Calculated properties

GeMg4O5 (I4/mmm) by PBEsol -> V/N 10.3 Å³/atom
V3CoN2 (P63/mmc) by PBEsol -> average DOS within approximately ±0.4 eV of the Fermi level 0.871 states/eV per atom, spin polarization near the Fermi level -5.59 %, largest local magnetic moment (spin contribution) 0.879 μB
Sn2Pb5Si (Pmm2) by PET-OMat-S (machine-learned potential) -> formation enthalpy 0.28 eV atom⁻¹
C14 TiCr2, (0001) in-plane biaxial strain of -2% by HSE06 -> V/N 12.7 Å³/atom [measured: unstrained TiCr2 (P63/mmc): volume 14.05 Å³/atom (diffraction)]
AlBN2 (P3m1) by LDA -> me* 0.49 m_0
Fe3GaN (Cmcm), (001) in-plane biaxial strain of +1% by HSE06 (remark: doubtful) -> V/N 12.4 Å³/atom
Nb3Ag (Pm-3n) by r²SCAN -> average DOS within approximately ±0.2 eV of the Fermi level 1.423 states/eV per atom, isotropic shear modulus μ (Hill approximation) 53.60 GPa, VRH-averaged elastic modulus E 145.8 GPa, c11 293.9 GPa, c12 113.5 GPa, c44 37.29 GPa
CaGa2Bi2 (P63/mmc) by PBEsol -> computed VBM–CBM gap 0.00 eV
Fe3Al2Si (P-3m1), -1% biaxial strain in the (0001) plane by PBEsol -> relative change in the (0001) interplanar spacing 0.546 %
MgIn2HfO6 (R-3) by r²SCAN (remark: doubtful: the cells may differ in a second way, such as a distortion that only some of them made, so their differences needn't come from the stated change) -> K0 143 GPa
antimony oxybromide (P4/nmm), +4.5% (001) biaxial strain, out-of-plane dimension fixed by HSE12 -> me* 0.35 m_0
Y3P2Bi (P-3m1) by PET-OMat-S (machine-learned potential) -> K0 71 GPa
L12 Fe3Ge, +2% [001] uniaxial strain, lateral dimensions fixed by PBEsol+SOC -> computed VBM–CBM gap 0.00 eV
C2H2N2O (Pnma), at 2 gigapascals by PBEsol+D4 -> computed VBM–CBM gap 3.52 eV
Fe2Pt2Ni5 (C2/m) by r²SCAN (remark: doubtful: it includes the strain energy of another functional's geometry) -> formation enthalpy -0.08 eV atom⁻¹
W3VS6Se2 (P3m1) by r²SCAN (remark: doubtful: it includes the strain energy of another functional's geometry) -> formation enthalpy -0.87 eV atom⁻¹